DFT results

When carobbiite (potassium fluoride) is calculated with GGA-PBEsol (remark: without LO-TO splitting), the highest zone-center phonon is 183 cm⁻¹. In the lab, it shows a highest zone-centre phonon of 185.8 cm⁻¹.
We ran GGA-PBE on cubic perovskite potassium trifluoromagnesate in Pm-3m, cubic (remark: without LO-TO splitting) and found that its highest zone-center phonon is 429 cm⁻¹. In experiments on it, the highest zone-centre phonon is 456.7 cm⁻¹ (single crystal, infrared reflectivity at room temperature).
When orthorhombic Mg2Zn3O5 in Imm2, orthorhombic is calculated with MACE-MPA-0+D3(BJ) (machine-learned potential) (remark: without LO-TO splitting), the highest zone-center phonon is 569 cm⁻¹.
We ran PET-OMat-S (machine-learned potential) on cubic Ba2AgSb in Fm-3m, cubic (shear strain of +1.12% between the [110] and [001] directions) (remark: without LO-TO splitting) and found that its highest zone-center phonon is 88 cm⁻¹.
When wurtzite gallium mononitride in P6_3mc, hexagonal is calculated with GGA-PBE (remark: without LO-TO splitting), the highest zone-center phonon is 653 cm⁻¹. When GaN (P63mc) is measured, the highest zone-centre phonon is 692 cm⁻¹ (300 K, inelastic x-ray scattering).
When fluorite-type cobalt disilicide (+0.8% (001) biaxial strain) is calculated with GFN1-xTB (tight binding) (remark: without LO-TO splitting), the highest zone-center phonon is 334 cm⁻¹.
When In4PAs2Sb in I-42m is calculated with GGA-PBEsol (remark: without LO-TO splitting), the highest zone-center phonon is 304 cm⁻¹.
When trigonal Al3P2As in P3m1, trigonal is calculated with PBEsol+D3(BJ)-ATM (remark: without LO-TO splitting), the highest zone-center phonon is 445 cm⁻¹.
We ran GGA-PBEsol on orthorhombic TaRuRhCo in Pmmm, orthorhombic (-3% uniaxial strain parallel to [010]) (remark: without LO-TO splitting) and found that its highest zone-center phonon is 238 cm⁻¹.
When hexagonal LiBeSb in P6_3/mmc, hexagonal is calculated with GGA-PBE (remark: without LO-TO splitting), the highest zone-center phonon is 546 cm⁻¹.
When hexagonal Ge3C in P6_3mc, hexagonal is calculated with GGA-PBE (remark: without LO-TO splitting), the highest zone-center phonon is 599 cm⁻¹.
When trigonal Al2MoO6 in P-31m, trigonal is calculated with GGA-PBEsol (remark: without LO-TO splitting), the highest zone-center phonon is 831 cm⁻¹.